CeRh2Sn2 (P4/nmm): calculated and measured properties

Lattice constant a: measured: 4.472 Å (polycrystal) | calculated: DFT (PBEsol) 4.398 Å
Lattice constant c: measured: 10.561 Å (polycrystal) | calculated: DFT (PBEsol) 10.74 Å